Calculated properties

- cubic VPd2Al in Fm-3m, cell parameters taken from VNi2Al: DFT (PBEsol) lowest ω_opt(Γ) (< 0 if imaginary) 163.1 cm^-1
- face-centered cubic Pd, +0.8% (110) biaxial strain: GFN1-xTB (tight binding) volume 15.9 A^3/atom [observed: unstrained Pd (Fm-3m): volume = 14.75 Å³/atom (diffraction)]